With HSE06, we obtain for Ba2Cu2Se3 in Pbam a volume of 26 A^3/atom.
With r²SCAN, we obtain for hexagonal Zr6SnSi2 in #189 a volume of 21 A^3/atom.
With r2SCAN+U, we obtain for Fe2O3 in Pc a volume of 11 A^3/atom. In the lab, Fe2O3 (R-3c) shows a volume of 10.06 Å³/atom (diffraction).
Calculations on orthorhombic ScNiAg3Bi3 in #38 with r2SCAN+rVV10 yield a volume of 23 A^3/atom.
With r2SCAN+U+rVV10, we obtain for monoclinic FeScSb2O6 in #14 a volume of 14 A^3/atom.
With r²SCAN, we obtain for trigonal Ni2Sb2Te5 in #143 a volume of 28 A^3/atom.
With r²SCAN, we obtain for tetragonal Li14MgF16 in #139 a volume of 8 A^3/atom.
Calculations on orthorhombic Cs3FeI5 in #28 with r2SCAN+U+rVV10 yield a volume of 44 A^3/atom.
With r²SCAN, we obtain for Ti6Mn9Ga2Si in R-3m a volume of 14 A^3/atom.
Calculations on monoclinic Sr2La2O5 in #12 with r²SCAN yield a volume of 17 A^3/atom.
Calculations on triclinic W2MoO7 in #1 with r2SCAN+U+rVV10 yield a volume of 12 A^3/atom.
With r²SCAN, we obtain for monoclinic In2NbO5 in #9 a volume of 14 A^3/atom.
With r²SCAN, we obtain for cubic Li3Mn8Al5 in #221 a volume of 14 A^3/atom.
With r²SCAN, we obtain for hexagonal TiCrB4 in #191 (no spin) a volume of 8 A^3/atom.
With r²SCAN, we obtain for trigonal Cr2Mn3H5 in #164 a volume of 7 A^3/atom.
Calculations on orthorhombic BaSrHf2N4 in #61 with r²SCAN yield a volume of 18 A^3/atom.
Calculations on orthorhombic MnPd4H in #65 with r²SCAN yield a volume of 13 A^3/atom.
Calculations on Ag2TaSbO6 in P21 with r2SCAN+rVV10 yield a volume of 14 A^3/atom.
Calculations on NiSbAs in Cc with HSEsol yield a volume of 20 A^3/atom.
With r²SCAN, we obtain for rhombohedral ScTi4N5 in #166 a volume of 10 A^3/atom.
Calculations on triclinic MgMoF8 in #2 with r2SCAN+rVV10 yield a volume of 14 A^3/atom.
Calculations on rhombohedral InWO in #166 with r²SCAN yield a volume of 16 A^3/atom.
With r²SCAN, we obtain for monoclinic TmSc3O6 in #5 a volume of 12 A^3/atom.
Calculations on orthorhombic ZrNiCu in #63 (no spin) with r²SCAN yield a volume of 15 A^3/atom.
With r2SCAN+rVV10, we obtain for orthorhombic Mn3AlAs3 in #20 a volume of 21 A^3/atom.
With r²SCAN, we obtain for monoclinic La2PtO5 in #4 a volume of 13 A^3/atom.
With r²SCAN, we obtain for orthorhombic LaMoN3 in #62 (no spin) a volume of 13 A^3/atom.
With r²SCAN, we obtain for tetragonal Zr3W2N3 in #129 a volume of 13 A^3/atom.
With r²SCAN, we obtain for orthorhombic Li2MnN2 in #72 a volume of 10 A^3/atom.
With r2SCAN+rVV10, we obtain for InAlAs2 in Pna21 a volume of 25 A^3/atom.
Calculations on monoclinic W3Pb in #11 with r²SCAN yield a volume of 20 A^3/atom.
With r²SCAN, we obtain for rhombohedral La2NbO4 in #166 a volume of 16 A^3/atom.